DFT results

formula  space group  case  functional  net magnetic moment μ [μB per atom]  measured
Sr2VSnS6  P-3m1, No. 164  -  GGA-PBE  0.10  -
Cu2MnSn  Cmcm, No. 63  -  optB88-vdW  0.86  Cu2MnSn (Fm-3m): saturation moment per atom = 1.028 μB (saturation magnetisation)
layered perovskite Rb2MnF4  -  -  GGA-PBEsol  0.00  -
VTe2  -  2D slab  GGA-PBEsol  0.31  -